When arsenopyrite-type rhodium diantimonide is calculated with PET-MAD-S 1.6 (machine-learned potential), the volume is 22.2 Å^3/atom. In the lab, it shows a volume of 21.58 Å³/atom (diffraction).